{"formula": "Nb3MoCN2", "sg": "Immm, No. 71", "xc": "WC", "density of states within about 0.2 eV of the Fermi level [states/eV per atom]": 0.403}
{"formula": "Al4N3As", "sg": "Pmm2, No. 25", "xc": "r2SCAN meta-GGA", "density of states within about 0.2 eV of the Fermi level [states/eV per atom]": 0.101}
{"formula": "CePt5", "sg": "P6/mmm, No. 191", "xc": "DFT (PBEsol)", "remark": "doubtful", "density of states within about 0.2 eV of the Fermi level [states/eV per atom]": 1.621}
{"formula": "LaScNi2Sn2", "sg": "P-3m1, No. 164", "case": "at 3 GPa", "xc": "HSE06 hybrid DFT", "density of states within about 0.2 eV of the Fermi level [states/eV per atom]": 0.304}
{"formula": "ZrRuNiMg", "sg": "F-43m, No. 216", "case": "on the lattice of ZrRuNiIn", "xc": "BEEF-vdW", "density of states within about 0.2 eV of the Fermi level [states/eV per atom]": 0.399, "mean Fermi velocity [10⁵ m/s]": 3.167}
{"formula": "ZrMo3B4", "sg": "Pmm2, No. 25", "xc": "WC", "density of states within about 0.2 eV of the Fermi level [states/eV per atom]": 0.381}
{"formula": "FePt2Hg", "sg": "P4/mmm, No. 123", "case": "on the lattice of FePt2Zn", "xc": "HISS", "density of states within about 0.2 eV of the Fermi level [states/eV per atom]": 0.247, "spin polarisation near the Fermi level [%]": -40.81, "largest spin moment on one atom [μB]": 3.659}
{"formula": "Mo2RuCu", "sg": "Fm-3m, No. 225", "xc": "r2SCAN meta-GGA", "density of states within about 0.2 eV of the Fermi level [states/eV per atom]": 1.273, "mean Fermi velocity [10⁵ m/s]": 3.138, "Drude plasma energy (mean over directions) [eV]": 5.606, "resistivity times mean free path, ρλ (mean over directions) [10⁻¹⁶ Ω m²]": 6.480}
{"formula": "BaMn2Sb2", "sg": "I4/mmm", "case": "+3% uniaxial strain along [100]", "observed": "unstrained BaMn2Sb2 (tetragonal ThCr2Si2-type, I4/mmm): ordered moment = 3.83 μB (single crystal, for Mn, 6 K, single-crystal neutron diffraction)", "xc": "HSE06 hybrid DFT", "remark": "not the ground state", "density of states within about 0.2 eV of the Fermi level [states/eV per atom]": 0.140, "spin polarisation near the Fermi level [%]": -28.04, "largest spin moment on one atom [μB]": 4.643}
{"formula": "Al5N2As3", "sg": "Imm2, No. 44", "xc": "r2SCAN meta-GGA", "density of states within about 0.2 eV of the Fermi level [states/eV per atom]": 0.038}
{"formula": "TaGe", "sg": "P-6m2, No. 187", "xc": "DFT (PBEsol)", "density of states within about 0.2 eV of the Fermi level [states/eV per atom]": 0.421, "mean Fermi velocity [10⁵ m/s]": 6.478}
{"formula": "Y2Zr2Ag", "sg": "I4/mmm, No. 139", "xc": "r²SCAN+SOC", "density of states within about 0.2 eV of the Fermi level [states/eV per atom]": 1.204}
{"formula": "Mo2RhCo", "sg": "Pmmm, No. 47", "case": "+3.6% uniaxial strain along [001], other dimensions held", "xc": "DFT (PBEsol)", "density of states within about 0.2 eV of the Fermi level [states/eV per atom]": 0.686, "mean Fermi velocity [10⁵ m/s]": 4.385, "energy relative to the unstrained cell [meV/atom]": 27.36, "uniaxial stress, positive in tension [GPa]": 17.00}
{"formula": "Ni5AlAs", "sg": "P4/mmm, No. 123", "xc": "DFT-LDA", "density of states within about 0.2 eV of the Fermi level [states/eV per atom]": 0.203}
{"formula": "Y6AlGaN2", "sg": "Fm-3m, No. 225", "xc": "HISS", "density of states within about 0.2 eV of the Fermi level [states/eV per atom]": 0.348}
{"formula": "V2Pt3Zn", "sg": "P4/mmm, No. 123", "case": "+0.75% uniaxial strain along [001]", "xc": "DFT (PBEsol)", "density of states within about 0.2 eV of the Fermi level [states/eV per atom]": 0.597, "energy relative to the unstrained cell [meV/atom]": 0.619, "uniaxial stress, positive in tension [GPa]": 2.001}
{"formula": "HfTiCu", "sg": "I4mm, No. 107", "xc": "WC", "density of states within about 0.2 eV of the Fermi level [states/eV per atom]": 0.599, "mean Fermi velocity [10⁵ m/s]": 3.316}
{"formula": "Pd5Ag3", "sg": "Cmmm", "xc": "PBEsol+SOC", "density of states within about 0.2 eV of the Fermi level [states/eV per atom]": 0.870}
{"formula": "NiAlGe", "sg": "F-43m, No. 216", "case": "+1.6% uniaxial strain along [110]", "xc": "rev-vdW-DF2", "density of states within about 0.2 eV of the Fermi level [states/eV per atom]": 0.357, "mean Fermi velocity [10⁵ m/s]": 8.584, "energy relative to the unstrained cell [meV/atom]": 1.579, "uniaxial stress, positive in tension [GPa]": 2.155}
{"formula": "MnRhPtIn", "sg": "F-43m, No. 216", "xc": "r²SCAN-L", "density of states within about 0.2 eV of the Fermi level [states/eV per atom]": 0.445, "mean Fermi velocity [10⁵ m/s]": 5.436, "spin polarisation near the Fermi level [%]": -5.64, "largest spin moment on one atom [μB]": 3.984}
{"formula": "CuZnAs", "sg": "P6_3mc, No. 186", "case": "+2.4% biaxial strain in the (11-20) plane", "xc": "r²SCAN+D4", "density of states within about 0.2 eV of the Fermi level [states/eV per atom]": 0.064}
{"formula": "RuRhPtAl3", "sg": "Amm2, No. 38", "case": "-1.5% biaxial strain in the (001) plane", "xc": "HSE12", "density of states within about 0.2 eV of the Fermi level [states/eV per atom]": 0.134, "energy relative to the unstrained cell [meV/atom]": 8.316, "mean in-plane stress, positive in tension [GPa]": -6.702}
{"formula": "Re2GaC", "sg": "R3m, No. 160", "xc": "LDA (VWN)", "density of states within about 0.2 eV of the Fermi level [states/eV per atom]": 0.794, "mean Fermi velocity [10⁵ m/s]": 3.568}
{"formula": "NiCu3Ag2", "sg": "P-3m1, No. 164", "case": "+2% uniaxial strain along [0001], other dimensions held", "xc": "DFT-LDA", "density of states within about 0.2 eV of the Fermi level [states/eV per atom]": 0.479}